Calculated properties

With DFT-r2SCAN, we obtain for the (015) surface plane of PdAgAu (Imm2) a surface energy σ of 1.2 J/m2. As measured, YCu2 (Imma) has a volume of 18.07 Å³/atom (diffraction). With DFT-r2SCAN, we obtain for YCu<sub>2</sub> (P6/mmm) a V/N of 18 Å³ per atom. Calculations on CaMg<sub>2</sub>Al<sub>20</sub> (P4/nmm) with the learned potential PET-MAD, at its own relaxed structure and not DFT's yield a mean atomic volume of the MLFF-optimized structure of 17.31 Å³ per atom, a formation energy ΔE<sub>f</sub> with structures relaxed and evaluated by a machine-learned interatomic potential of -0.016 eV atom⁻¹ and an energy relative to competing phases from a machine-learning potential at its own optimized geometries of 35 meV atom⁻¹. With DFT-r2SCAN, we obtain for LiAuO2 (C2/m) a volumetric mass density of 8.69 g cm⁻³ and an atomisation energy per atom of 3.61 eV atom⁻¹. With HSE (33% exact exchange) defect energies in mass action, we obtain for GaAs grown in a hydrogen ambient (10^−1 bar, 1000 °C, anion share 0.7) with Zn at a doping level of 10^20.7 cm⁻³ and given a post-growth anneal at 475 °C a log10 of the free hole concentration p in cm⁻³ of 20.52, a log₁₀ solid solubility (cm⁻³) of 20.35 and a solute supersaturation Δμ of 0.141 eV. With DFT-HSE06, we obtain for Ba<sub>2</sub>BiSbO<sub>6</sub> (R-3) a calculated direct gap E<sub>g</sub>^dir of 3.95 eV. With our DFT code (rVV10), we obtain for the coordination polymer InY[Ir(CN)<sub>6</sub>]2 a volumetric elastic modulus of 31.4 GPa, an E<sub>b</sub>(H<sub>2</sub>O) of 44.5 kJ/mol and a density (calc.) of 2.31 g cm⁻³. Calculations on the (110) surface plane of Ac<sub>4</sub>Sb<sub>3</sub> (I-43d) with DFT-r2SCAN yield a surface energy σ of 0.8 J/m2. Calculations on alpha-Li<sub>3</sub>BN<sub>2</sub> (ion: Li, by: vacancy, directions: 3) with r²SCAN+rVV10 (on a learned potential's structures, which DFT didn't relax again where its forces were small, with any size correction from that potential's own relaxations) yield a migration barrier E<sub>m</sub> for 3D Li diffusion by the vacancy mechanism of 0.44 eV. Calculations on CrMn (Pm-3m) with r²SCAN+rVV10 yield a volumetric mass density of 6.42 g cm⁻³, an atomisation energy per atom of 3.58 eV atom⁻¹ and a density of states at the Fermi level of 0.652 per eV per atom. With r²SCAN+U, we obtain for NaFe<sub>2</sub>O<sub>4</sub> (P-1) a formation energy of -1.6 eV atom⁻¹. Calculations on U2Mo3Ge4 (P21/c) with DFT-r2SCAN yield a V/N of 18 Å³ per atom. Calculations on SbPO<sub>4</sub> (C2/c) with DFT-r2SCAN yield a V/N of 12 Å³ per atom. With r²SCAN+rVV10, we obtain for RbCuTe (P6<sub>3</sub>/mmc) a formation energy of -0.7 eV atom⁻¹. Calculations on YIrGe<sub>2</sub> (Immm) with DFT-r2SCAN yield a formation energy of -0.9 eV atom⁻¹. Experiment gives HfGeTe (P4/nmm) a volume of 21.22 Å³/atom (diffraction). Calculations on HfGeTe (P4/nmm) with r²SCAN+rVV10 yield a V/N of 23 Å³ per atom. Calculations on Ga2AsSb at −2% strain with VASP (mBJ) yield a common logarithm of the Auger coefficient for the direct eeh process of -32.08 cm⁶/s, a log10 of the phononless hole Auger coefficient of -28.99 cm⁶/s and a lowest indirect valley (X or L) energy above the direct valley of -0.00106 eV. Calculations on Hf2Sb2N (P-3m1) with DFT-r2SCAN yield a V/N of 21 Å³ per atom. With a fit to the RPA's screening (on r²SCAN's bands), we obtain for Ca<sub>2</sub>(PO<sub>4</sub>)I (Pbcm) a screening parameter of 1.38 Å⁻¹. Calculations on ZrCuAu (I4mm) with DFT-r2SCAN yield a volumetric mass density of 11.39 g cm⁻³, an energy above the convex hull of competing phases of 60 meV atom⁻¹, an atomisation energy per atom of 4.70 eV atom⁻¹ and a density of states at the Fermi level of 0.33 per eV per atom. With r²SCAN+rVV10, we obtain for Ca<sub>2</sub>Th<sub>5</sub>Si<sub>12</sub> (P6/mmm) a formation energy of -0.6 eV atom⁻¹. Calculations on Si: silicon with 2 Pd and 1 H added, in charge state −1, structure b8afb2 with DFT-r2SCAN yield a net change in energy since the start of -0.71 eV. Calculations on ZnBeO2 (Pna21) with DFT-HSE06 yield a calculated band gap of 4.8 eV. Calculations on Cu2Al4Te7 (C2) with DFT-r2SCAN yield a V/N of 29 Å³ per atom.